First-principles data

crystal; symmetry; case; lab value; method; remark; result
MoZrS4; No. 187; biaxially strained by +3% in the (0001) plane; -; rev-vdW-DF2; -; "strain energy per atom 22.86 meV/atom; average of the two in-plane principal stresses (tension taken as positive) 5.995 GPa"
alpha-calcium; -; under an applied pressure of 2 GPa; Ca (Fm-3m) at ambient pressure: volume = 43.63 Å³/atom (299 K, diffraction); MEAM (force field); -; mean atomic volume 39.8 Å³/atom
SnSi5Ge6; No. 5; biaxially strained by +2% in the (010) plane; -; PBEsol; -; "length of lattice vector a 12.83 Å; b 5.535 Å; c-axis length 8.131 Å; density 4.213 g cm⁻³; mean distance to the closest neighbouring atom 2.432 Å; shortest center-to-vertex distance in the Si coordination polyhedron 2.410 Å"
rock-salt zirconium mononitride; -; -; -; revTPSS; -; "DOS near EF (about ±0.2 eV) 0.333 states/eV per atom; Fermi-surface average of vF 10.22 10⁵ m/s"
lutetium monosulfide; No. 186; -; -; PBE; doubtful: it includes the strain energy of another functional's geometry; E − E_rocksalt 469.2 meV/atom
K3Sb; P63/mmc; -; -; LDA; -; "second-order elastic constant C33 31.48 GPa; second-order elastic constant C44 5.30 GPa; Voigt-Reuss-Hill Poisson ratio ν_VRH 0.272; polycrystalline P-wave velocity 3.118 km/s; transverse wave speed cT in a polycrystalline solid 1.744 km/s; elastic Debye temperature θD 169.7 K"
TlAlF4; P4/mmm; -; -; HSE06@PBE; -; computed direct band gap 5.475 eV
ZrSi5N8; Pm; -; -; SevenNet-l3i5 (machine-learned potential); -; heat of formation -1.04 eV/atom
NaSbBr4; -; sheet, on the lattice of AgSbBr4; -; HSE06; -; ionization potential (IP) 7.21 eV
ordered Al1.5Ga0.5O3; No. 146; biaxially strained by +2% in the (0001) plane; -; PBEsol; -; "hole conductivity effective mass (directional harmonic mean) 0.982 m0; strain energy per atom 11.05 meV/atom; average of the two in-plane principal stresses (tension taken as positive) 10.09 GPa"
MgCu2SnS4; I-4; -; MgCu2SnS4 (I-4): band gap = 1.55 eV (film, optical absorption); HSEsol; -; computed energy gap 1.43 eV
Pb2ZrTiO6; Pmm2; +0.5% biaxial strain in the (001) plane; -; HSE06; -; computed energy gap 3.44 eV
CuBaF4; No. 36; uniaxially strained by -1% along [100]; -; r²SCAN; -; DOS near EF (about ±0.4 eV) 0.333 states/eV per atom
fluorite-type stannic oxide; -; -; -; r²SCAN; doubtful; energy difference ΔE with respect to the P63/mmc phase -276.4 meV/atom
Cd4SSe3; Cm; +3% uniaxial strain along [010], other dimensions held; -; RPBE; -; "hole conductivity effective mass (directional harmonic mean) 0.257 m0; strain energy per atom 5.568 meV/atom; uniaxial stress (tension positive) 1.970 GPa"
Ga3Pd7; No. 12; biaxially strained by -3% in the (001) plane; -; r²SCAN; doubtful: the average over energy may be far from the value at the Fermi level itself, and can even change the other way; DOS near EF (about ±0.2 eV) 0.257 states/eV per atom
PbTi2SnO6; P4/mmm; -; -; MACE-MPA-0 (machine-learned potential); without LO-TO splitting; highest-frequency Γ mode without LO–TO splitting 714 cm⁻¹
YAg; Pm-3m; -; -; PBE; without LO-TO splitting; highest-frequency Γ mode without LO–TO splitting 117 cm⁻¹
ZnHgCd2S4; No. 156; P3m1 atomic arrangement with 40% mixed pairs; -; revPBE; doubtful: it includes the strain energy of another functional's geometry; E − E(P3m1 order, 20% unlike pairs) 0.957 meV/atom
TaVSe4; No. 65; uniaxially strained by +0.75% along [001]; -; CHGNet 0.3.0 (machine-learned potential); -; "strain energy per atom 0.114 meV/atom; uniaxial stress (tension positive) 0.152 GPa"
TaSbO5; No. 107; -; -; AM05; doubtful; hole conductivity effective mass (directional harmonic mean) 1.438 m0
Cr3MoO8; No. 65; under an applied pressure of 3 GPa; -; PBEsol; -; net magnetic moment μ 0.66 μ_B/atom
ordered Hf0.5Zr0.5O2; No. 115; biaxially strained by +1.2% in the (001) plane; -; MACE-MPA-0+D3(BJ) (machine-learned potential); -; "strain energy per atom 5.603 meV/atom; average of the two in-plane principal stresses (tension taken as positive) 6.497 GPa"
gadolinium scandate; No. 156; lattice fixed to that of LaScO3; -; PBEsol; -; net magnetic moment μ 1.40 μ_B/atom
Ba2YTaF12; C222; +1% uniaxial strain along [010]; -; PBEsol; doubtful: the differences between the cells may be largely numerical noise or rounding; effective mass of electrons 7.00 m0
Hf2InCsO6; No. 123; under an applied pressure of 3 GPa; -; HSE06@PBE; -; computed energy gap 1.35 eV
CuTaO3; R-3c; -; -; SevenNet-l3i5+D3(BJ) (machine-learned potential); -; mean atomic volume 11.1 Å³/atom
4H diamond (carbon); No. 194; -; C (diamond, Fd-3m): Poisson's ratio = 0.07 (indenter), microindentation hardness = 10060 kgf/mm², longitudinal speed of sound = 18299 m/s, transverse speed of sound = 12.3 km/s (derived from measured elastic constants), Debye temperature = 2240 K (0 K); GFN1-xTB (tight binding); -; "second-order elastic constant C44 454.7 GPa; Voigt-Reuss-Hill Poisson ratio ν_VRH 0.135; empirically estimated Vickers hardness 77.15 GPa; polycrystalline P-wave velocity 18.39 km/s; transverse wave speed cT in a polycrystalline solid 11.95 km/s; elastic Debye temperature θD 2200 K"
Ti2VHfO8; No. 65; -; -; r2SCAN+rVV10; doubtful; "DOS near EF (about ±0.4 eV) 0.229 states/eV per atom; spin polarization P close to the Fermi level 99.65 %"
HfZn2O4; No. 227; -; -; SevenNet-0+D3(BJ) (machine-learned potential); without LO-TO splitting; highest-frequency Γ mode without LO–TO splitting 778 cm⁻¹
Ta2LiO5; No. 63; -; -; LDA; -; DOS near EF (about ±0.4 eV) 0.101 states/eV per atom
Ga5In5NiLa2; No. 119; biaxially strained by -1.6% in the (001) plane; -; PBE; -; mean atomic volume 23.4 Å³/atom